{"compound": "B2 ZrRu", "space_group": "Pm-3m", "system": "-3% biaxial strain in the (001) plane", "method": "DFT-PBEsol", "remark": "doubtful", "average vF [10⁵ m/s]": 6.232}
{"compound": "Ba", "space_group": "Im-3m, cubic", "system": "at 4.5 gigapascals", "method": "DFT-r2SCAN", "average vF [10⁵ m/s]": 5.031, "Drude ħω_p (rms average over x, y and z) [eV]": 4.232, "direction-averaged ρλ [10⁻¹⁶ Ω m²]": 15.21}
{"compound": "AgAl3", "space_group": "P4/mmm, tetragonal", "method": "DFT-PBE", "remark": "doubtful", "average vF [10⁵ m/s]": 9.141}
{"compound": "B11 TiAg", "space_group": "P4/nmm", "system": "+3% biaxial strain in the (001) plane, other dimensions held", "method": "revPBE", "remark": "doubtful", "average vF [10⁵ m/s]": 2.937, "E_strained − E_unstrained [meV per atom]": 20.86}
{"compound": "alpha-Ti", "space_group": "P63/mmc", "system": "at 12 GPa", "method": "revPBE", "remark": "doubtful", "average vF [10⁵ m/s]": 2.770}
{"compound": "PtCuAl2", "space_group": "P-6m2, hexagonal", "method": "vdW-DF-C09", "remark": "doubtful", "average vF [10⁵ m/s]": 6.743}
{"compound": "Ag", "system": "+1.5% biaxial strain parallel to (001), zero out-of-plane strain", "method": "revPBE", "average vF [10⁵ m/s]": 13.99, "Drude ħω_p (rms average over x, y and z) [eV]": 8.898, "bare in-plane plasma frequency ωp,ab [eV]": 8.898, "ħω_p,c [eV]": 8.899, "direction-averaged ρλ [10⁻¹⁶ Ω m²]": 8.933, "in-plane ρ0 × λ (⊥ c) [10⁻¹⁶ Ω m²]": 8.929, "experiment": "unstrained Ag (Fm-3m): plasma energy 9.01 eV, plasma energy 8.9 eV (Drude fit to optical data), plasma energy 9.17 eV (Drude fit to measured dielectric function)"}
{"compound": "ZnPt", "space_group": "Pm-3m", "method": "WC", "remark": "doubtful", "average vF [10⁵ m/s]": 6.226}
{"compound": "L12 TiPd3", "system": "at the lattice parameters of TiZn3", "method": "PW91", "average vF [10⁵ m/s]": 2.467}
{"compound": "TiCuAl2", "space_group": "P3m1", "method": "DFT-r2SCAN", "remark": "doubtful", "average vF [10⁵ m/s]": 2.634}
{"compound": "LiPt", "space_group": "P-6m2, hexagonal", "method": "DFT-r2SCAN", "average vF [10⁵ m/s]": 9.170, "Drude ħω_p (rms average over x, y and z) [eV]": 7.022, "bare in-plane plasma frequency ωp,ab [eV]": 8.250, "ħω_p,c [eV]": 3.436, "direction-averaged ρλ [10⁻¹⁶ Ω m²]": 9.737, "in-plane ρ0 × λ (⊥ c) [10⁻¹⁶ Ω m²]": 7.195}
{"compound": "YC2", "space_group": "P6/mmm, hexagonal", "system": "at the lattice parameters of YB2", "method": "DFT-PBEsol", "remark": "doubtful", "average vF [10⁵ m/s]": 6.529}
{"compound": "beta-PdCu", "system": "+3% biaxial strain parallel to (110), zero out-of-plane strain", "method": "DFT-r2SCAN", "average vF [10⁵ m/s]": 4.322, "Drude ħω_p (rms average over x, y and z) [eV]": 5.706, "direction-averaged ρλ [10⁻¹⁶ Ω m²]": 10.83, "E_strained − E_unstrained [meV per atom]": 26.09, "direction-averaged in-plane stress σip (positive for tension) [GPa]": 9.720}
{"compound": "L12 PdCu3", "method": "DFT-PBEsol", "remark": "doubtful", "average vF [10⁵ m/s]": 6.923}
{"compound": "α-Zr", "space_group": "P63/mmc, hexagonal", "system": "-1.2% strain applied along the [11-20] axis", "method": "DFT-r2SCAN", "remark": "doubtful", "average vF [10⁵ m/s]": 3.397}
{"compound": "Al", "method": "DFT-PBEsol", "remark": "doubtful", "average vF [10⁵ m/s]": 14.46}